Calculated properties

Li5Pd [P-62m]
functional: r2SCAN meta-GGA
lattice constant a: 4.951 Å
lattice constant c: 4.546 Å
density: 2.429 g/cm³
mean distance to the nearest neighbour: 2.714 Å

CdZnSSe [R3m]
functional: r2SCAN meta-GGA
lattice constant a: 4.046 Å
lattice constant c: 20.31 Å
density: 4.997 g/cm³
mean distance to the nearest neighbour: 2.457 Å
shortest distance from Se to its first shell of neighbours: 2.439 Å
longest distance from Se to its first shell of neighbours: 2.595 Å

Eu<sub>2</sub>O<sub>2</sub>Se [P-3m1]
functional: DFT (PBEsol)
lattice constant a: 3.867 Å
lattice constant c: 6.935 Å
density: 7.673 g/cm³
mean distance to the nearest neighbour: 2.444 Å
mean distance from Se to its 6 nearest neighbours: 3.015 Å
experimental value: a = 3.902 Å (single crystal, 100 K, single-crystal X-ray diffraction)

MgZrTiO<sub>5</sub> [Cmc2<sub>1</sub>]
functional: r2SCAN meta-GGA
lattice constant a: 3.872 Å
lattice constant b: 10.06 Å
lattice constant c: 10.19 Å
density: 4.073 g/cm³
mean distance to the nearest neighbour: 1.946 Å
shortest distance from Ti to its first shell of neighbours: 1.806 Å

ScAgSe<sub>2</sub> [P-3m1]
functional: DFT (PBEsol)
lattice constant a: 3.856 Å
lattice constant c: 6.463 Å
density: 6.200 g/cm³
mean distance to the nearest neighbour: 2.729 Å
shortest distance from Ag to its first shell of neighbours: 2.798 Å
longest distance from Ag to its first shell of neighbours: 2.798 Å
experimental value: ScAgSe2 (orthorhombic, AgErSe2 type, P212121): density = 5.33 g/cm³ (X-ray density)

Sc2PbSnO6 [R3], +2% biaxial strain in the (0001) plane
functional: HSE06 hybrid DFT
lattice constant a: 5.641 Å
lattice constant c: 14.48 Å
density: 6.387 g/cm³
mean distance to the nearest neighbour: 2.112 Å
shortest distance from Sn to its first shell of neighbours: 2.084 Å
longest distance from Sn to its first shell of neighbours: 2.125 Å

K<sub>2</sub>WO<sub>2</sub>F<sub>4</sub> [C2/m]
functional: r2SCAN meta-GGA
lattice constant a: 10.25 Å
lattice constant b: 5.673 Å
lattice constant c: 4.676 Å
density: 4.522 g/cm³
mean distance to the nearest neighbour: 2.083 Å
β of the conventional cell: 91.25 °

KNa<sub>2</sub>LaI<sub>6</sub> [R3], +1% (0001) biaxial strain
functional: r2SCAN meta-GGA
lattice constant a: 8.279 Å
lattice constant c: 22.25 Å
density: 3.716 g/cm³
mean distance to the nearest neighbour: 3.225 Å
shortest distance from Na to its first shell of neighbours: 3.193 Å
longest distance from Na to its first shell of neighbours: 3.318 Å

CaCoRuGe<sub>2</sub> [I-4m2]
functional: r2SCAN meta-GGA
lattice constant a: 4.091 Å
lattice constant c: 10.21 Å
density: 6.716 g/cm³
mean distance to the nearest neighbour: 2.538 Å

Mn2YGe2 [No. 139]
functional: r2SCAN meta-GGA
lattice constant a: 4.082 Å
lattice constant c: 10.98 Å
density: 6.242 g/cm³
mean distance to the nearest neighbour: 2.635 Å
experimental value: a = 3.994, c = 10.865 Å (polycrystal, 300 K, powder X-ray diffraction), density = 6.63 g/cm³ (ThCr2Si2 type, powder, 293 K, from lattice constants, neutron diffraction)

stannite Cu2MnSnSe4 [I-42m], +1% biaxial strain in the (001) plane
functional: r2SCAN meta-GGA
lattice constant a: 5.821 Å
lattice constant c: 11.26 Å
density: 5.367 g/cm³
mean distance to the nearest neighbour: 2.459 Å
shortest distance from Cu to its first shell of neighbours: 2.423 Å
longest distance from Cu to its first shell of neighbours: 2.423 Å
experimental value: unstrained Cu2MnSnSe4 (tetragonal, I-42m): a = 5.762 Å, density = 5.42 g/cm³ (X-ray density)

H<sub>3</sub>OBr [R3m]
functional: HSE06+D3
lattice constant a: 5.036 Å
density: 2.397 g/cm³
mean distance to the nearest neighbour: 1.224 Å
experimental value: a = 5.058 Å (single crystal, 91 K, hexagonal axes, X-ray diffraction), density = 2.497 g/cm³ (single crystal, 91 K, X-ray density, X-ray diffraction)

Ag<sub>5</sub>BrI<sub>4</sub> [I4/mmm], -1% (110) biaxial strain
functional: r2SCAN meta-GGA
lattice constant a: 4.303 Å
lattice constant c: 29.87 Å
density: 6.770 g/cm³
mean distance to the nearest neighbour: 2.931 Å
shortest distance from Br to its first shell of neighbours: 2.862 Å
longest distance from Br to its first shell of neighbours: 3.074 Å

cubic gallium antimonide, external pressure of 3 GPa
functional: DFT (PBEsol)
lattice constant a: 6.008 Å
density: 5.864 g/cm³
mean distance to the nearest neighbour: 2.602 Å
shortest distance from Sb to its first shell of neighbours: 2.602 Å
longest distance from Sb to its first shell of neighbours: 2.602 Å
change in volume: -5.001 %
experimental value: GaSb (F-43m) at ambient pressure: a = 6.096 Å (300 K); GaSb (zinc blende, F-43m) at ambient pressure: density = 5.65 g/cm³

GeS (germanium monosulfide) [P3m1], +1% (0001) biaxial strain
functional: r²SCAN+rVV10
lattice constant a: 3.500 Å
lattice constant c: 4.480 Å
density: 3.658 g/cm³
mean distance to the nearest neighbour: 2.424 Å
shortest distance from Ge to its first shell of neighbours: 2.424 Å
longest distance from Ge to its first shell of neighbours: 2.424 Å
experimental value: unstrained GeS (amorphous): density = 3.31 g/cm³ (red-brown form, specific gravity)

Rb<sub>2</sub>ZrF<sub>4</sub>Cl<sub>2</sub> [C2/m]
functional: r2SCAN meta-GGA
remark: doubtful: two programs disagree under PBEsol
lattice constant a: 12.39 Å

Ge<sub>3</sub>Si<sub>6</sub>C [Cm], uniaxial strain ε = +1.5% along [001]
functional: r2SCAN meta-GGA
lattice constant a: 12.49 Å
lattice constant b: 3.748 Å
lattice constant c: 9.360 Å
density: 3.484 g/cm³
mean distance to the nearest neighbour: 2.226 Å
shortest distance from C to its first shell of neighbours: 2.023 Å

MgCd<sub>2</sub>S<sub>3</sub> [P3m1], +2.4% (0001) biaxial strain
functional: DFT (PBEsol)
lattice constant a: 4.184 Å
lattice constant c: 9.764 Å
density: 3.874 g/cm³
mean distance to the nearest neighbour: 2.500 Å
shortest distance from Cd to its first shell of neighbours: 2.534 Å
longest distance from Cd to its first shell of neighbours: 2.544 Å

GaAl<sub>3</sub>P<sub>3</sub>Sb [Pmm2]
functional: r2SCAN meta-GGA
lattice constant a: 3.988 Å
lattice constant b: 3.990 Å
lattice constant c: 11.30 Å
density: 3.375 g/cm³
mean distance to the nearest neighbour: 2.420 Å

Mn2Al [Fmmm]
functional: DFT (PBEsol)
lattice constant a: 3.899 Å
lattice constant b: 3.900 Å
lattice constant c: 8.847 Å
density: 6.758 g/cm³
mean distance to the nearest neighbour: 2.393 Å
mean distance from Mn to its 8 nearest neighbours: 2.420 Å

SnTe (tin monotelluride) [Pnma], -2% (100) biaxial strain
functional: r²SCAN+rVV10
lattice constant a: 12.31 Å
lattice constant b: 4.332 Å
lattice constant c: 4.674 Å
density: 6.563 g/cm³
mean distance to the nearest neighbour: 2.952 Å
shortest distance from Te to its first shell of neighbours: 2.952 Å
experimental value: unstrained SnTe (Fm-3m): density = 6.44 g/cm³

BaHfV<sub>2</sub>O<sub>8</sub> [P-3m1]
functional: r2SCAN meta-GGA
lattice constant a: 5.614 Å
lattice constant c: 7.292 Å
density: 4.552 g/cm³
mean distance to the nearest neighbour: 1.819 Å
shortest distance from Ba to its first shell of neighbours: 2.838 Å
longest distance from Ba to its first shell of neighbours: 2.838 Å

Cu<sub>2</sub>Al<sub>2</sub>SeS<sub>3</sub> [C2], uniaxial strain ε = +1% along [010]
functional: HSE06 hybrid DFT
lattice constant a: 11.84 Å
lattice constant b: 5.460 Å
lattice constant c: 5.403 Å
density: 3.793 g/cm³
mean distance to the nearest neighbour: 2.298 Å
shortest distance from Se to its first shell of neighbours: 2.381 Å

Zr2WTiSi4 [Pm]
functional: r2SCAN meta-GGA
lattice constant a: 5.116 Å
lattice constant b: 3.741 Å
lattice constant c: 6.658 Å
density: 6.866 g/cm³
mean distance to the nearest neighbour: 2.525 Å
β of the conventional cell: 92.09 °